Calculated properties

When unstrained MgGeO3 (R-3) is measured, the volume is 9.67 Å³/atom (diffraction). When ilmenite-type magnesium metagermanate (R3̄, no. 148) (-1% uniaxial strain along [1-100]) is calculated with PET-OMAD-S (machine-learned potential), the average volume per atom is 9.7 A^3/atom.

We ran HSE06+D3 on C₅H₁₀N₂O₇P₂ (P1̄, no. 2) (at 2 GPa) and found that its calculated energy gap is 6.30 eV.

We ran DFT (PBEsol) on Ba₂Ag₂O₂Se (Immm, no. 71) and found that its formation enthalpy is -1.40 eV per atom.

When wurtzite indium phosphide (+1.5% shear strain between [0001] and [1-100]) is calculated with GFN1-xTB (tight binding), the elastic strain energy is 0.380 meV/atom and the shear component of the stress tensor is 0.302 GPa.